Computed values

[DFT (PBEsol)] γ-copper(I) bromide in F-43m, cubic: bulk modulus B0 = 55 GPa; vs measured: bulk modulus = 36.6 GPa (powder, high-pressure neutron diffraction)
[PET-OMAD-S (machine-learned potential)] ZrPdSi in Pnma: bulk modulus B0 = 156 GPa
[SevenNet-0 (machine-learned potential)] ordered Hf0.5Zr0.5N in P-3m1, trigonal: bulk modulus B0 = 260 GPa
[MACE-MPA-0 (machine-learned potential)] LaRuCoAs2 in I-4m2: bulk modulus B0 = 91 GPa
[PET-MAD-S 1.6+D3(BJ) (machine-learned potential)] AlInCu2Te4 in I-4, tetragonal: bulk modulus B0 = 52 GPa
[PET-OMAD-S (machine-learned potential)] HgCu2SiS4 in I-42m, tetragonal: bulk modulus B0 = 81 GPa
[PET-OMAD-S (machine-learned potential)] TiRuIrSn in I-4m2: bulk modulus B0 = 217 GPa
[MACE-MPA-0 (machine-learned potential)] ZrAgSn in I4mm: bulk modulus B0 = 81 GPa
[PET-OMat-S (machine-learned potential)] ordered Ga0.5Al0.5Sb in Pmm2, orthorhombic: bulk modulus B0 = 48 GPa
[PET-OMat-S (machine-learned potential)] CuZn4Si in P4/mmm, tetragonal: bulk modulus B0 = 69 GPa
[PET-MAD-S 1.6 (machine-learned potential)] YAgFr2Br2Cl4 in I4/mmm, tetragonal: bulk modulus B0 = 25 GPa
[DFT (PBEsol)] KC2N2Br in C2/m: bulk modulus B0 = 10 GPa
[optPBE-vdW] BiRuTiLi in F-43m, cubic: bulk modulus B0 = 118 GPa
[hybrid DFT (HSE06)] AgAuBi2O4 in C2/m: bulk modulus B0 = 45 GPa
[PET-MAD-S 1.6 (machine-learned potential)] ordered Hf0.5Zr0.5Al2 in F-43m, cubic: bulk modulus B0 = 116 GPa
[DFT (PBEsol)] CaMn3O6 in R3: bulk modulus B0 = 146 GPa